Task: estimate the r²SCAN+D3(BJ) result for Lu2CCl2 (C2/m, No. 12).
Answer: V/N 20.0 Å^3/atom

Task: estimate the DFT-PBEsol result for the (110) surface of Y3Zn2Al3 (Cmcm) (8.1 Å film).
Answer: work function Φ 3.34 eV

When undoped In2S3 (β, I41/amd) is measured, the band gap is 2.0 eV (direct).
Q: What does DFT-HSE06 give for the point defect Bi_In in ε-indium sulfide (1 out of 16)?
A: The computed largest gap near E_F is 1.324 eV and the computed gap between the highest occupied and lowest unoccupied levels is 1.324 eV.

Q: What does DFT-r2SCAN give for Sr3AuIn3Ge2 (P-62m, No. 189)?
A: The a-axis lattice constant is 7.613 Å, the length of lattice vector c is 4.676 Å, the density is 6.719 g cm⁻³, the mean NN distance is 3.024 Å and the shortest interatomic distance d_min is 2.938 Å.

Task: estimate the DFT-HSE06 result for SnTe3(110) surface (P4/mmm, No. 123) (15.7-Å-thick slab).
Answer: computed energy band gap 0.00 eV

Q: What does MACE-MPA-0 (machine-learned potential) give for the neutral point defect v_O (next to 2 Ta) in Ba2ScTaO6 (P4/mmm, No. 123) (supercell size: 40 atoms, reference: pure elements)?
A: The E_form is 6.47 eV.

Task: estimate the HISS result for the point defect Ag_Cu in ordered CuBS0.5Se1.5 (C2, No. 5) (1 out of 8).
Answer: computed largest gap near E_F 2.763 eV and computed gap between the highest occupied and lowest unoccupied levels 2.763 eV

Q: What does DFT-HSE06 give for NbPt9Ga2 (P4/mmm, No. 123)?
A: The DOS near E_F (about ±0.4 eV) is 0.335 states/eV per atom.

Task: estimate the r²SCAN+SOC result for Sc5PdGa4(110) surface (P4/mmm, No. 123) (9.4-Å-thick slab).
Answer: work function Φ 3.83 eV

Q: What does DFT-HSE06 give for the (100) surface of USbTe (P4/nmm) (6.4 Å film)?
A: The work function Φ is 4.39 eV.

Q: What does r²SCAN+rVV10 give for Nb3B4 (Immm, No. 71)?
A: The DOS near E_F (about ±0.2 eV) is 0.277 states/eV per atom.

Task: estimate the SCAN+rVV10 result for the point defect Mn_Al (site 1 of 2) in D022 vanadium trialuminide (x_Mn = 16.7%).
Answer: DOS near E_F (about ±0.4 eV) 0.464 states/eV per atom, spin polarization near the Fermi level -28.75 %, net magnetic moment of the simulation cell (spin only) 6.009 μB and maximum site-projected spin moment 3.631 μB

Q: What does DFT-r2SCAN give for the point defect F_O in Cs4RbCuO2Se (P4/mmm, No. 123) (1 out of 8)?
A: The a-axis lattice constant is 5.914 Å, the length of lattice vector c is 9.136 Å, the average nearest-neighbor distance at the doped site is 1.864 Å and the relative change in mean atomic volume is 0.970 %.

When LuVO4 (I41/amd) is measured, the optical gap is 3.76 eV (at an unstated temperature, by optical absorption, on a single crystal).
Q: What does DFT-HSE06 give for Cu substituting for V in scheelite-type LuVO4 (I41/a) (1 in 4) (remark: doubtful: the cell isn't fully relaxed)?
A: The computed largest gap near E_F is 0.882 eV, the computed gap between the highest occupied and lowest unoccupied levels is 0.882 eV, the net magnetic moment of the simulation cell (spin only) is 4 μB and the maximum site-projected spin moment is 0.929 μB.

Q: What does DFT-r2SCAN give for RbAu3Si (R3m, No. 160)?
A: The stiffness matrix element C33 is 69.62 GPa, the stiffness matrix element C44 is 17.93 GPa, the Poisson's ratio (Voigt–Reuss–Hill average) is 0.355, the polycrystalline longitudinal sound velocity is 3.072 km s⁻¹, the transverse sound velocity v_t of the polycrystalline aggregate is 1.457 km s⁻¹ and the elastic Debye temperature θ_D is 170.6 K.

Q: What does DFT-PBEsol give for ordered CdS0.75Se0.25(010) surface (C2/m, No. 12) (7.7-Å-thick slab)?
A: The IP is 5.13 eV.